Simulation summary

ordered GaP0.5As0.25Sb0.25 [I-42m, tetragonal] / PET-OMAD-S (machine-learned potential) / mean atomic volume: 23 Å3/atom
eta-Mn3N2 [I4/mmm, tetragonal], -2.4% strain applied along the [001] axis / MS-B86bl / mean atomic volume: 10 Å3/atom
ordered Cd0.75Hg0.25S0.25Se0.75 [Amm2, orthorhombic] / r2SCAN meta-GGA / mean atomic volume: 28 Å3/atom
ordered Ga0.5Al0.5As [P3m1, trigonal] / PET-OMAD-S (machine-learned potential) / mean atomic volume: 23 Å3/atom
Hf2NiGa intermetallic [P4/mmm, tetragonal] / MACE-MPA-0 (machine-learned potential) / mean atomic volume: 17 Å3/atom
CdInSbSe [R3m] / DFT (PBEsol) / mean atomic volume: 31 Å3/atom
Ba4CaTe5 [R-3m] / r²SCAN+D3(BJ) / mean atomic volume: 41 Å3/atom
FeMn3B2 [Fmm2] / PET-OMat-S (machine-learned potential) / mean atomic volume: 9 Å3/atom
magnesium mercury lead sulfide MgHg2Pb2S5 [Imm2, orthorhombic] / r2SCAN meta-GGA / mean atomic volume: 29 Å3/atom
Al3Au4Sn [Im-3m] / DFT (PBEsol) / mean atomic volume: 18 Å3/atom
Fe2Ga intermetallic [I4/mcm, tetragonal] / SOGGA / mean atomic volume: 12 Å3/atom
ordered Ta0.5Nb0.5Co3 [Fm-3m, cubic] / vdW-DF-cx / mean atomic volume: 12 Å3/atom
MoTiCN [R3m, rhombohedral], pressure: 7.5 GPa / r²SCAN+rVV10 / mean atomic volume: 10 Å3/atom
Cu2CdSiTe3Se [Cm] / BLYP+U / mean atomic volume: 29 Å3/atom
La2ScSnN [P4/mmm] / vdW-DF / mean atomic volume: 25 Å3/atom
cubic CaF2, optimized from an Immm cell / DFT (PBEsol) / mean atomic volume: 13 Å3/atom [experiment: volume 13.50 Å³/atom (100 K, diffraction)]